DFT results

DFT-PBE predicts that CoCuAl5 in Cm (+1% biaxial strain in the (010) plane) has a density of states within about 0.2 eV of the Fermi energy of 0.452 states/eV per atom, an E_strained − E_unstrained of 0.985 meV atom⁻¹ and a mean biaxial stress (tension positive) of 1.236 GPa.
DFT-PBEsol predicts that TiS2 in Fd-3m (at the lattice parameters of SnS2) has a computed energy gap of 0.0 eV. In the lab, unstrained TiS2 (C6 (CdI2 type), P-3m1) shows an optical gap of 0.7 eV (298 K, near-stoichiometric, slightly Ti-rich).
DFT-PBE gives MgBaC2O6 in R-3m (ε_biax = +2.25% in the (10-10) plane) a computed minimum vertical band gap of 4.117 eV.
DFT-PBE gives Mg2Zn3O5 in R3m an average volume per atom of 12 Å³ per atom.
DFT-PBEsol predicts that ordered Mg0.375Cd0.625 in P3m1 (-1.5% axial strain in the [1-100] direction) has a density of states within about 0.2 eV of the Fermi energy of 0.352 states/eV per atom and a longitudinal stress in uniaxial tension (+) or compression (−) of -0.321 GPa.
rev-vdW-DF2 gives Sn3Ge2C9 in R3m (at 1 GPa) a density of states within about 0.4 eV of the Fermi energy of 0.123 states/eV per atom.
HSEsol predicts that CoCd2MgO4 in Cm (-4.5% axial strain in the [001] direction) has a largest local spin magnetic moment μ_spin of 2.430 μ_B.
DFT-PBEsol gives Sn4PbSe5 in I4/mmm (at the lattice parameters of PbSn4S5) an average nearest-neighbor distance of 2.866 angstrom and an avg. NN distance at the Se site (6 neighbors) of 2.889 angstrom.
DFT (LDA) gives La2RuAlO6 in Fm-3m a density of states within about 0.2 eV of the Fermi energy of 0.412 states/eV per atom and a largest local spin magnetic moment μ_spin of 0.000 μ_B.
DFT-PBEsol gives Al3GaAsSb3 in Cm (ε_biax = -1% in the (100) plane) a d_max from Al to its first coordination shell of 2.687 angstrom and a strain along the (100) plane normal of 0.555 %.
PET-OMat-S (machine-learned potential) predicts that Co3Fe in Pm-3m has an average volume per atom of 11 Å³ per atom.
DFT-PBEsol gives rock-salt NbC in Fm-3m an average volume per atom of 11 Å³ per atom. Measurements on it find a volume of 11.16 Å³/atom (diffraction).
DFT-PBEsol gives rutile (TiO2) (ε_biax = -1.5% in the (001) plane) a directionally averaged hole effective mass (harmonic mean) of 2.112 m0, an E_strained − E_unstrained of 5.516 meV atom⁻¹ and a mean biaxial stress (tension positive) of -5.814 GPa. In experiments on unstrained TiO2 (anatase, I41/amd), the hole mass is 0.8 m_e (298 K).
HSE06@PBE gives a 2D sheet of WSSe (under an in-plane biaxial strain of +1.2%) a computed energy gap of 2.2 eV.
DFT (LDA) predicts that CrN in I4/mmm (remark: doubtful) has a density of states within about 0.4 eV of the Fermi energy of 0.801 states/eV per atom.
DFT-PBEsol gives WHfN2 in P-6m2 (+2.4% axial strain in the [0001] direction) an average transverse strain of -0.469 %.
RPBE gives ordered NiGe0.5Si0.5 in P21/m (ε_biax = -0.8% in the (100) plane) (remark: doubtful) an E_strained − E_unstrained of 0.819 meV atom⁻¹.
DFT-PBEsol gives Zn2NiLa in Cmmm a formation enthalpy of -0.3 eV/atom.
DFT (LDA) gives SnTaHfS6 in P3m1 (at p = 1 GPa) a density of states within about 0.2 eV of the Fermi energy of 0.253 states/eV per atom.
SCAN predicts that Y6ScInN8 in C2/m (+4.5% uniaxial strain along [100], other dimensions held) has a computed minimum vertical band gap of 1.040 eV.
DFT-PBEsol predicts that Ni3Co4Fe in P3m1 ([11-20], [1-100] shear strain component = +1.8%) has a density of states within about 0.2 eV of the Fermi energy of 1.128 states/eV per atom, a spin polarization ratio near the Fermi energy of -61.52 %, a largest local spin magnetic moment μ_spin of 2.148 μ_B, an E_strained − E_unstrained of 0.949 meV atom⁻¹ and a shear stress component of 1.601 GPa.
DFT-PBE gives NiKP3O9 in R3 (ε_biax = -0.75% in the (11-20) plane) a c lattice constant of 7.032 angstrom, a ρ of 2.641 g/cm³, an average nearest-neighbor distance of 1.655 angstrom, a shortest bond length from P to its first coordination sphere of 1.500 angstrom, a d_max from P to its first coordination shell of 1.636 angstrom and a strain along the (11-20) plane normal of 0.359 %. When unstrained NiKP3O9 (R3) is measured, a = 10.09, c = 6.975 Å.
DFT-PBEsol gives spinel Rh2MgO4 (-2% axial strain in the [001] direction) an E_strained − E_unstrained of 1.433 meV atom⁻¹ and a longitudinal stress in uniaxial tension (+) or compression (−) of -1.895 GPa.
DFT-PBEsol predicts that HgNa4As2 in R-3m has a formation enthalpy of -0.4 eV/atom.
DFT (LDA) predicts that Mo3WS8 in Imm2 (+0.5% uniaxial strain along [100]) has a computed minimum vertical band gap of 1.530 eV.
DFT-PBE predicts that a 2D sheet of ordered Zr0.5Ti0.5Te2 (under an in-plane biaxial strain of -1.2%) has a WF of 4.9 eV.
DFT-r2SCAN gives Co2Cu2Ag in R3m (remark: doubtful: it includes the strain energy of another functional's geometry) a formation enthalpy of 0.2 eV/atom.
PET-OMat-S (machine-learned potential) predicts that HfTiO4 in C2/m (remark: without LO-TO splitting) has a maximum zone-center phonon frequency (no LO-TO splitting) of 769 cm-1.
CHGNet 0.3.0 (machine-learned potential) gives δ-WN in P-6m2 (-1.5% biaxial strain in the (11-20) plane) a minimum optical phonon frequency ω_min at the Γ point (imaginary modes negative) of 255.6 cm-1.
DFT-PBEsol predicts that Mn2SrAs2 in P-3m1 has a magnetization M of 0.0 μB/atom.
DFT-PBEsol gives Ga4Cu4NiIr in P4mm a density of states within about 0.2 eV of the Fermi energy of 0.425 states/eV per atom.
DFT-r2SCAN predicts that Zr2MoRu3Si3 in Amm2 (+1.5% biaxial strain in the (001) plane) has a d_max from Si to its first coordination shell of 2.806 angstrom and a strain along the (001) plane normal of -1.297 %.